Within B3LYP, BaSm₂Ti₄O₁₂ [Pm, #6] is found to have a volume of 12.6 Å³/atom.

Experiment gives Cu2SnS3 (Cc) a formation enthalpy of -263.8 kJ/mol (powder, measured enthalpy of 2CuS + SnS reaction). Within DFT (LDA), Cu2SnS3 [Cc] is found to have a formation energy of -0.38 eV/atom.